DFT results

NaV₆O₁₅F (space group Amm2) by PBE+U -> E_form -2.2 eV atom⁻¹
AlBN₂ (space group P6̄m2) by PBE+D3(BJ) (remark: doubtful) -> c 6.849 angstrom
ordered W₀.₅Mo₀.₅O₃ (space group Pmma), +2% biaxial strain in the (100) plane, other dimensions held by PBE -> computed direct band gap 0.171 eV
chalcopyrite MgSiN₂ by HSE06@PBE -> computed band gap 4.8 eV [expt.: MgSiN2 (Pna21): band gap 5.6 eV (X-ray emission and absorption)]
wurtzite HgTe, started as Cmc21 by Stillinger-Weber (force field) -> arithmetic mean of the Voigt and Reuss shear moduli 14.44 GPa, Hill-averaged Young's modulus 38.89 GPa, single-crystal elastic constant C11 62.67 GPa, single-crystal elastic constant C12 33.65 GPa, single-crystal elastic constant C13 30.61 GPa, single-crystal elastic constant C33 65.70 GPa [expt.: HgTe (F-43m): shear modulus 14.7 GPa, Young's modulus 39.4 GPa (290 K, Hill average from single-crystal stiffnesses)]
alpha-Mg₃Sb₂, +1% biaxial strain in the (11-20) plane by MS2 -> ΔE vs. the undeformed cell 1.230 meV/atom, ⟨σ∥⟩ (tension positive) 0.765 GPa
Ga2AlAs2Sb (space group P3m1) by PBEsol -> lattice parameter a 4.120 angstrom, c 10.09 angstrom, ρ 4.907 g cm⁻³, ⟨dNN⟩ 2.486 angstrom
Ba₂CaB₂O₆ (space group C2/m), -2% biaxial strain in the (001) plane by PBEsol -> maximum distance from O to its first-shell neighbors 1.389 angstrom, lattice strain perpendicular to the (001) planes 2.389 %
B2PN, sheet, +0.8% uniaxial strain along a shortest lattice vector by LAK -> ionisation energy 5.2 eV
PbZnSSe (space group P4/mmm) by PBE -> DOS within ~0.2 eV of EF 0.216 states/eV per atom, ⟨vF⟩ 6.955 10⁵ m/s
ordered W₀.₇₅Mo₀.₂₅Te₀.₂₅Se₁.₇₅ (space group Pm), +1.5% biaxial strain in the (001) plane by GFN1-xTB (tight binding) (remark: doubtful: it relaxed to a cell whose proportions differ from the given one's by over 8%) -> atomic volume 20 Å³ per atom
ordered Cs₀.₅Rb₀.₅GeCl₃ (space group Pm), +1.6% uniaxial strain along [100] by PBEsol -> maximum distance from Ge to its first-shell neighbors 2.338 angstrom, mean lateral strain ε_lat -0.484 %
antifluorite Mg₂Si by PBE -> ρ 1.982 g cm⁻³, ⟨dNN⟩ 2.753 angstrom, lattice parameter a 6.358 angstrom, avg. NN distance at the Si site (8 neighbors) 2.753 angstrom [expt.: density 1.9 g/cm³, a = 6.339 Å (cubic C1)]
ZrCd₂ (space group I4/mmm) by PBEsol -> E_form -0.2 eV atom⁻¹
ordered In₀.₅Al₀.₅As₀.₂₅Sb₀.₇₅ (space group Pmm2), on the lattice of In2Al2PSb3 by vdW-DF-C09 -> computed direct band gap 0.226 eV
zinc-blende GaBi (space group F4̄3m) by r2SCAN -> atomic volume 32 Å³ per atom